Calculated properties

When ordered GaP0.5As0.5 (Cm) is calculated with PBEsol+D3, the computed band gap is 0.9 eV. Experiment gives GaP0.5As0.5 (alloy, F-43m) a band gap of 2.0 eV (300 K). When Sc3In2AlN6 (Cm) is calculated with PBEsol, the computed smallest direct gap is 1.453 eV.